[PET-OMat-S (machine-learned potential)] Pb7SeTe6 (C2/m): energy of formation = -0.43 eV per atom
[PBE+D3(BJ)] trigonal WMoS2Se2 (P3m1), at 2 GPa: change in volume = -3.304 %
[DFT (PBEsol)] hexagonal intermetallic SrAu5 (P6/mmm): volume = 20.7 Å³ per atom [measured: volume = 21.10 Å³/atom (diffraction)]
[MEAM (force field)] rock-salt TiN (Fm-3m), +1% uniaxial strain along [110] (remark: without LO-TO splitting): top optical phonon = 552 cm⁻¹
[DFT (PBE)] tetragonal intermetallic MnFeCo3Ni3 (P4mm): density of states within about 0.2 eV of the Fermi level = 1.015 states/eV per atom, spin polarisation near the Fermi level = -30.90 %, largest spin moment on one atom = 3.123 μB
[GLLB-SC] trigonal GaAlPAs (P3m1), -1% biaxial strain in the (0001) plane: calculated smallest direct gap = 2.209 eV
[DFT (PBEsol)] tetragonal manganese gold silicide Mn2AuSi (P4/mmm): net moment = 0.00 μB per atom
[DFT (PBEsol)] monoclinic lanthanum lead tin sulfide La2PbSnS6 (P21/c): lattice constant a = 9.769 Å, lattice constant b = 6.693 Å, lattice constant c = 7.480 Å, density = 5.406 g/cm³, mean distance to the nearest neighbour = 2.656 Å, β of the conventional cell = 90.39 °
[DFT (PBE)] A-type Y2O3 (P-3m1), at 5 GPa: hole mass (harmonic mean over directions) = 0.885 m_e
[DFT (PBE)] rhombohedral ordered Sc0.5In0.5N (R-3m), +0.75% uniaxial strain along [0001]: lattice constant a = 3.278 Å, lattice constant c = 15.87 Å, density = 6.334 g/cm³, mean distance to the nearest neighbour = 2.289 Å, shortest distance from Sc to its first shell of neighbours = 2.267 Å, longest distance from Sc to its first shell of neighbours = 2.267 Å
[PW91] θ-CuGa2, -0.75% biaxial strain in the (001) plane: density of states within about 0.2 eV of the Fermi level = 0.258 states/eV per atom, mean Fermi velocity = 10.79 10⁵ m/s
[DFT (PBEsol)] chromium oxybromide (CrOBr), isolated sheet, -3% biaxial strain in its plane: electron affinity = 4.49 eV
[MACE-MPA-0 (machine-learned potential)] monoclinic indium gallium aluminum antimonide In2GaAlSb4 (Cm): volume = 32.8 Å³ per atom
[r2SCAN meta-GGA] BaSrTi2O6 (P4mm): calculated smallest direct gap = 2.614 eV [measured: BaSrTi2O6 (alloy, Pm-3m): smallest direct gap = 3.96 eV (film, optical transmittance)]
[r2SCAN meta-GGA] hexagonal intermetallic RuPt (P-6m2), at 2 GPa: volume = 14.4 Å³ per atom
[r2SCAN meta-GGA] tetragonal barium palladium phosphide BaPd2P2 (I4/mmm), started as C2/m: energy of formation = -0.86 eV per atom